Calculated properties

| compound | symmetry | method | remark | result | measured |
|---|---|---|---|---|---|
| AuCu3-type YIn3 | - | GGA-PBE | - | mean atomic volume 25.2 Å3/atom | volume 24.33 Å³/atom (diffraction) |
| CsAu2Cl3 | Cmcm | rev-vdW-DF2 | doubtful: it relaxed to a cell whose proportions differ from the given one's by over 8% | effective mass of electrons 0.58 m_e | - |